Computed values

Mg₃Se₂Te (space group P3m1), biaxially strained by -1.5% in the (0001) plane; PET-OMat-S (machine-learned potential); mean atomic volume 28.8 Å³ per atom
Ba₃Al₂SnO₈ (barium aluminum tin oxide) (space group Cm); SevenNet-0 (machine-learned potential); mean atomic volume 14.4 Å³ per atom
ordered Ta₀.₇₅Nb₀.₂₅C (space group Pm3̄m), biaxially strained by +1.6% in the (001) plane; SevenNet-l3i5 (machine-learned potential); mean atomic volume 11.6 Å³ per atom
Ti₂CN (space group P4/mmm), P = 4 GPa; SevenNet-0 (machine-learned potential); mean atomic volume 9.7 Å³ per atom
niobium phosphide (space group I4₁md); LDA; mean atomic volume 15.4 Å³ per atom
ZrNb₅N₆ (zirconium niobium nitride) (space group Cmmm); PBE; mean atomic volume 11.0 Å³ per atom
Mg₂Cd₃Zn₃O₈ (magnesium cadmium zinc oxide) (space group P3m1), -2.4% [0001] uniaxial strain; PBEsol; mean atomic volume 13.4 Å³ per atom
ordered CdS₀.₅Te₀.₅ (space group R3̄m); PBE; mean atomic volume 24.7 Å³ per atom
ordered Hf₀.₂₅Zr₀.₇₅S₂ (space group I4̄2m); PBE; mean atomic volume 20.9 Å³ per atom
Na2LiGa3S3Se3 (space group P31c); PBE; mean atomic volume 20.1 Å³ per atom
KFeF3 (space group P4/mmm), at 1.5 GPa; r2SCAN; mean atomic volume 13.4 Å³ per atom [measured: KFeF3 (Pm-3m) at ambient pressure: volume = 13.98 Å³/atom (diffraction)]
ZrNiSi₂ (zirconium nickel silicide) (space group Pmn2₁), biaxially strained by +0.8% in the (001) plane; PBE; mean atomic volume 14.6 Å³ per atom
ordered Sn₀.₅Si₀.₅O₂ (space group P2₁/c); MACE-MPA-0 (machine-learned potential); mean atomic volume 10.1 Å³ per atom
W2NbCrN4 (space group P3m1); PET-OMat-S (machine-learned potential); mean atomic volume 10.1 Å³ per atom
ZrWSiN (space group R3m); r2SCAN; mean atomic volume 14.3 Å³ per atom
W₂CoPtP₂ (tungsten cobalt platinum phosphide) (space group Pmn2₁); PBE; mean atomic volume 13.5 Å³ per atom
SnGe₂SiO₈ (space group Pmmm); rigid-ion Morse (force field); mean atomic volume 9.7 Å³ per atom
intermetallic MnFePtNi₅ (space group P4/mmm), biaxially strained by -0.5% in the (100) plane; PBEsol; mean atomic volume 11.4 Å³ per atom
Mg₂CdZn₂Te₅ (magnesium cadmium zinc telluride) (space group Imm2), biaxially strained by +1.5% in the (010) plane; r2SCAN; mean atomic volume 32.5 Å³ per atom
ZrWS₄ (zirconium tungsten sulfide) (space group P2/m), P = 0.5 GPa; rev-vdW-DF2; mean atomic volume 19.2 Å³ per atom
AuAlTeSe (space group Pmm2), P = 4 GPa; PBE+D3(BJ); mean atomic volume 21.7 Å³ per atom
Pb₂HfNbS₆ (lead hafnium niobium sulfide) (space group Pmm2); PBE; mean atomic volume 25.4 Å³ per atom
intermetallic La₂RuAl₈ (space group P4/mmm); MACE-MPA-0 (machine-learned potential); mean atomic volume 20.4 Å³ per atom
CdMg₃S₃Te (space group P3m1); PBEsol; mean atomic volume 25.5 Å³ per atom